## ThPbI2Br4 (Cc)
MACE-MPA-0 (machine-learned potential) results
formation enthalpy: -1.47 eV per atom

## orthorhombic Na₂PtS₂ (Immm, no. 71), (010) facet, 6.6-Å-thick slab
HISS+SOC results
ionisation energy: 5.71 eV

## tetragonal Zr₄VN₄ (I4/m, no. 87)
DFT (PBEsol) results
formation enthalpy: -1.66 eV per atom

## cubic K₂LiCrF₆ (Fm3̄m, no. 225), substitutional Zn on the Cr site (Zn_{Cr}), substituted fraction x = 1/4
OFR2 results
remark: doubtful: it includes the strain energy of another functional's geometry
energy of substitution: 3.02 eV

## HfZr2Ti2N5 (Immm)
PBEsol+DMFT results
largest screened d-shell local moment in the paramagnetic phase: 0.143 Bohr magnetons
instantaneous d-shell moment (maximum over sites): 1.445 Bohr magnetons
m*/m_band: 1.163

## trigonal Sc₁₀As₃Se₃ (P31m, no. 157)
SCAN+rVV10 results
electronic density of states near the Fermi level (within about 0.4 eV): 0.662 states/eV per atom

## TiNbNi₂Zn₂, film with its surfaces parallel to the (101̄0) planes, ~15 Å thick, outermost Ni replaced by Pd
DFT (PBEsol) results
electronic density of states near the Fermi level (within about 0.2 eV): 0.706 states/eV per atom

## triclinic ZrSn₃S₇Se (P1, no. 1), substitutional As on the S site (As_{S}) (site 3 of 7), substituted fraction x = 1/14
HSE06+D3(BJ) results
calculated largest energy gap near the Fermi level: 0.364 eV
calculated HOMO-LUMO energy gap ΔE_HL: 0.364 eV
total spin magnetic moment of the cell: 1 Bohr magnetons
largest atomic spin magnetic moment: 0.457 Bohr magnetons

## PdZn7 (Fm-3m), Co substituting for Pd, 1 in 4
hybrid DFT (HSE06) results
remark: doubtful
energy of substitution: 2.08 eV

## hexagonal HfNiP (P6̄m2, no. 187), substitutional Fe on the Ni site (Fe_{Ni}), substituted fraction x = 1/12
MS1 results
electronic density of states near the Fermi level (within about 0.4 eV): 0.458 states/eV per atom

## orthorhombic Pb₂CdSeTe₂ (Imm2, no. 44), (010) facet, 12.4-Å-thick slab
r²SCAN+SOC results
CBM depth below vacuum: 4.06 eV

## orthorhombic WIrCo₂ (Cmcm, no. 63), (010) facet, 8.9-Å-thick slab
r²SCAN+rVV10 results
electronic density of states near the Fermi level (within about 0.2 eV): 0.610 states/eV per atom
spin polarization ratio near the Fermi energy: -5.53 %
largest atomic spin magnetic moment: 1.298 Bohr magnetons

## hexagonal Mo₂Ir₃Co₃ (P6̄m2, no. 187), substitutional Re on the Mo site (Re_{Mo}) (site 1 of 2), substituted fraction x = 1/6
hybrid DFT (HSE06) results
electronic density of states near the Fermi level (within about 0.4 eV): 0.360 states/eV per atom
spin polarization ratio near the Fermi energy: 2.01 %
total spin magnetic moment of the cell: 13.72 Bohr magnetons
largest atomic spin magnetic moment: 1.929 Bohr magnetons

## rhombohedral Sr₂PtNiO₆ (R3̄, no. 148)
DFT (PBEsol) results
incompressibility: 166 GPa

## ZrMoS2Te2 (Cm)
BEEF-vdW results
electronic density of states near the Fermi level (within about 0.4 eV): 0.639 states/eV per atom

## rhombohedral FeCo₂Ni₂ (R3̄m, no. 166), (0001) facet, 10.1-Å-thick slab
PET-OMat-S (machine-learned potential) results
surface energy: 2.26 J/m²

## tetragonal Zr₄PdAu (P4/mmm, no. 123), (110) facet, 9.3-Å-thick slab
DFT (PBEsol) results
electronic density of states near the Fermi level (within about 0.2 eV): 1.234 states/eV per atom

## monoclinic ordered Mg₀.₁₂₅Zn₀.₈₇₅O (Cm, no. 8), neutral Zn vacancy (V_{Zn}) (site 5 of 7), relative to the pure elements, supercell of 32 atoms
DFT-LDA results
remark: doubtful: it includes the strain energy of another functional's geometry
defect formation enthalpy ΔH_f: 6.40 eV

## tetragonal Au₉Ag₂Sn (P4/mmm, no. 123), neutral Sn antisite on the Au site (Sn_{Au}) (site 3 of 4), 24-site supercell
r²SCAN+SOC results
electronic density of states near the Fermi level (within about 0.4 eV): 0.298 states/eV per atom

## Pu2O2ICl (P4mm)
DFT (PBEsol) results
cell volume per atom: 20.2 Å3/atom

## chalcopyrite magnesium germanium phosphide, substitutional Si on the Mg site (Si_{Mg}), substituted fraction x = 1/8
hybrid DFT (HSE06) results
remark: doubtful: it includes the strain energy of another functional's geometry
energy of substitution: 2.72 eV

## cubic hafnium(IV) nitride
mBEEF results
calculated largest energy gap near the Fermi level: 1.310 eV
calculated HOMO-LUMO energy gap ΔE_HL: 1.310 eV
measured: band gap 2.05 eV (soft X-ray absorption and emission spectroscopy)

## Zn8CS7 (Cm), close pair
hybrid DFT (HSE06) results
calculated largest energy gap near the Fermi level: 2.559 eV
calculated HOMO-LUMO energy gap ΔE_HL: 0.000 eV

## rhombohedral Na₄AgI₅ (R3̄m, no. 166)
DFT (r2SCAN) results
calculated largest energy gap near the Fermi level: 3.272 eV
calculated HOMO-LUMO energy gap ΔE_HL: 3.272 eV